DFT results

Calculations on W3Zn (Pm-3n) with r²SCAN yield a volume of 15.2 Å³ per atom.
Calculations on SrCaO4 (C2) with r²SCAN (remark: without LO-TO splitting) yield a highest optical phonon frequency at Γ of 887 cm^-1.
With HSE06+D3, we obtain for C5N4 (R3c) (at 2 GPa) a lowest optical phonon frequency at Γ (imaginary shown as negative) of 73.60 cm^-1.
Calculations on PtSSe (P3m1) with HSE06+D3(BJ) (remark: doubtful: it relaxed to a cell whose proportions differ from the given one's by over 8%) yield a calculated E_gap of 0.00 eV.
Calculations on Ge3Si (Pmma) (+3% biaxial strain parallel to (010), zero out-of-plane strain) with vdW-DF3-opt2 yield a strain-induced change in total energy of 18.88 meV atom⁻¹ and an average in-plane stress (σ_xx + σ_yy)/2 (tensile > 0) of 4.200 GPa.
With LDA, we obtain for BaMgTe2 (R-3m) a lowest optical phonon frequency at Γ (imaginary shown as negative) of 88.26 cm^-1.
With vdW-DF3-opt2, we obtain for ZrAuCl6 (P-1) (-3% biaxial strain in the (010) plane) a calculated E_gap of 0.00 eV.
Calculations on Pd3InSnBi (R3) (same cell size and shape as Au3InSnBi) with HSE (remark: without LO-TO splitting) yield a highest optical phonon frequency at Γ of 133 cm^-1.
With HSE, we obtain for HfRhCuSi2 (I-4m2) a formation energy per atom of -0.77 eV per atom.
With HSE, we obtain for GaTlF6 (R-3) a calculated E_gap of 4.96 eV.
With r2SCAN0+SOC, we obtain for SrPtWO6 (P312) a volume of 13.9 Å³ per atom.
With MACE-MPA-0+D3(BJ) (machine-learned potential), we obtain for ZrSe2Br2 (C2/m) a formation energy per atom of -1.30 eV per atom.
Calculations on NaO3 (P21) with MACE-MPA-0 (machine-learned potential) yield a formation energy per atom of -0.75 eV per atom.
Experimentally, unstrained BaZnBO3F (P-6) has a volume of 13.59 Å³/atom (diffraction). With r2SCAN+D3(BJ)-ATM, we obtain for BaZnBO3F (P-6) (+3% biaxial strain in the (11-20) plane) a volume of 14.0 Å³ per atom.
Calculations on Fr2LuAgI3Br3 (Fmm2) with GGA-PBEsol yield a formation energy per atom of -1.51 eV per atom.
Calculations on Pt2Cu3 (R-3m) ((0001) plane strained biaxially by -2.4%) with SevenNet-l3i5 (machine-learned potential) yield a volume of 13.3 Å³ per atom.
Calculations on GaIn3BAs5 (Cm) with HSE yield a harmonic average of the effective mass of holes over crystal directions of 0.086 m0 and a formation energy referenced to the Cm phases of GaB4As5 and GaIn4As5 of 108.2 meV atom⁻¹.
With PET-OMAD-S (machine-learned potential), we obtain for PtIrSi (F-43m) (remark: without LO-TO splitting) a highest optical phonon frequency at Γ of 368 cm^-1.
Calculations on RbAsS2 (Cc) ((010) plane strained biaxially by -1%) with SCAN+rVV10 yield a volume of 30.3 Å³ per atom.
With r2SCAN+rVV10, we obtain for TaNiCu (P-6m2) a DOS within ~0.2 eV of E_F of 0.650 states/eV per atom, a ⟨v_F⟩ of 4.624 10⁵ m/s, a direction-averaged Drude plasma frequency of 5.794 eV, a bare in-plane plasma frequency ω_p,ab of 5.266 eV, a c-axis unscreened plasma energy of 6.726 eV and a ρ_0λ averaged over transport directions of 7.832 10⁻¹⁶ Ω m².
With GGA-PBEsol, we obtain for WCo2 (Immm) a net magnetic moment μ of 0.27 Bohr magnetons per atom.
Calculations on AgIn2 (Fm-3m) (same cell size and shape as CuIn2) with r²SCAN (remark: without LO-TO splitting) yield a highest optical phonon frequency at Γ of 178 cm^-1.
With HSE03, we obtain for Ba2CuAl7 (P-4m2) (remark: doubtful) a DOS within ~0.2 eV of E_F of 0.323 states/eV per atom.
Calculations on TaVGa2 (Amm2) ((001) plane strained biaxially by -0.8%) with GGA-PBEsol yield a DOS within ~0.2 eV of E_F of 0.364 states/eV per atom, a ⟨v_F⟩ of 3.644 10⁵ m/s, a strain-induced change in total energy of 1.680 meV atom⁻¹ and an average in-plane stress (σ_xx + σ_yy)/2 (tensile > 0) of -2.155 GPa.